First-principles data

Compound, Symmetry, Case, experimental value, Theory, Volume per atom [Å³/atom]
monoclinic sulfur (S), "P21/c, #14", -, volume = 24.41 Å³/atom (diffraction), rev-vdW-DF2, 24
C18H8N4Te2, C2/m, +2% biaxial strain in the (001) plane, -, rVV10, 11
orthorhombic HfSn2GeO8, "Cmmm, #65", -, -, PBEsol, 12
monoclinic C6H18BGaO, "P21/c, #14", at a pressure of 0.5 GPa, "C6H18BGaO (P21/c) at ambient pressure: volume = 9.26 Å³/atom (190 K, diffraction)", r²SCAN+D3(BJ)-ATM, 8
tetragonal CuZnO2, "I41/amd, #141", -, -, SevenNet-l3i5 (machine-learned potential), 10
cubic Hf3Sn, "Pm-3n, #223", -, -, r2SCAN, 22
orthorhombic Cs4Ag2PAs, "Amm2, #38", (100) in-plane biaxial strain of -1.6%, -, r2SCAN, 36
monoclinic Zr4HfAlN6, "C2/m, #12", (001) in-plane biaxial strain of +0.5%, -, r2SCAN, 13
CuCd2ScTe4, Aem2, -, -, PBEsol, 32
tetragonal CdZnS2, "P-4m2, #115", (110) in-plane biaxial strain of +0.8%, -, PBEsol, 22
demicheleite-(Br) (BiSBr), Pnma, -, volume = 26.00 Å³/atom (diffraction), PET-MAD-S 1.6+D3(BJ) (machine-learned potential), 27
SrTa7O9, P4/mmm, -, -, MACE-MPA-0 (machine-learned potential), 13
Ti3Ga, I4/mmm, -, Ti3Ga (P63/mmc): volume = 16.54 Å³/atom (diffraction), r2SCAN, 16
trigonal AlGeS3, "P-31m, #162", -, -, rev-vdW-DF2, 20
orthorhombic RbScGaF7, "Immm, #71", -, -, SevenNet-l3i5+D3(BJ) (machine-learned potential), 14
monoclinic Zn2SSe, "Cm, #8", -, -, PET-OMat-S (machine-learned potential), 22